Cd3Zn3S2Te4 (Cm) by DFT-r2SCAN -> average volume per atom 28.5 Å^3/atom
WRuN₂ (P3m1) by DFT-HSE06 (remark: doubtful: it relaxed to a cell whose proportions differ from the given one's by over 8%) -> near-Fermi-level density of states (DOS, window half-width ≈ 0.2 eV) 0.262 states/eV per atom, Fermi-surface average of v_F 4.675 10⁵ m/s, shear modulus (VRH average) 76.00 GPa, VRH Young's modulus 210.3 GPa, C11 379.4 GPa, C12 225.9 GPa
SnO₂ (tin dioxide) (P3₂21) by AM05 -> average volume per atom 17.8 Å^3/atom [expt.: SnO2 (P42/mnm): volume 11.91 Å³/atom (diffraction)]
LiAgTe (Cmme) by DFT-PBEsol -> frequency of the lowest Γ-point optical mode (negative values denote imaginary frequencies) -26.92 cm-1, ⟨ε_∞⟩ 6.467, long-wavelength refractive index n_∞ averaged over polarisation directions 2.543